First-principles data

* AgNa3Ra2Si2S8 (P2): HSE12s (remark: doubtful: it includes the strain energy of another functional's geometry) energy relative to the composition-weighted average of RaAg2SiS4 and RaNa2SiS4 in their I222 forms -0.104 meV/atom
* InCu4La (F-43m): hybrid DFT (HSE06) formation enthalpy -0.3 eV/atom
* RbNdS2 (R-3m), (11-20) surface, 4.1 Å film: HSEsol theoretical E_gap 3.6 eV
* α-V2O5 (Pmmn), (100) surface, 8.8 Å film: DFT (r2SCAN) theoretical minimum direct band gap 1.871 eV [measured: bulk V2O5 (Pmmn): smallest direct gap = 2.3 eV (powder, diffuse reflectance)]